Computed values

Within r²SCAN, Fe15GaGe4 (space group P4/mmm) is found to have a net magnetic moment of 1.91 μB per atom.
the (021) Bi2MoO6 surface (space group Cmce) was studied in r²SCAN (remark: perhaps lowered by a distortion), where its surface energy equals 0.54 J/m².
Within G0W0 with spin-orbit coupling, Sb2N5F11 (space group C2/c) is found to have a calculated band gap of 8.63 eV.
Within r²SCAN+rVV10, SmTaB4 (space group Pbam) is found to have a density of 9.25 g/cm³, an energy above competing phases of 82 meV/atom and a states at Fermi level of 0.14 per eV per atom.
Within r²SCAN, the (100) Ti2SnO6 surface (space group P4_2/mnm) (on: anion) is found to have an adsorption energy of H on an anion of -0.20 eV.
Within an estimate of Ce³⁺'s light (r²SCAN+U ΔSCF and a learned potential's force constants), Sr4ZrO6 (space group R-3c) is found to have an estimated Stokes shift of Ce³⁺ of 0.32 eV and an estimated width of each of Ce³⁺'s two emission bands at 300 K of 229 meV.
Within r²SCAN, LiMg6GaO8 (space group P4/mmm) is found to have a volume of 9.2 Å³ per atom.
La8NiZn7C8 (space group Cm) was studied in r²SCAN, where its formation energy equals -0.32 eV per atom.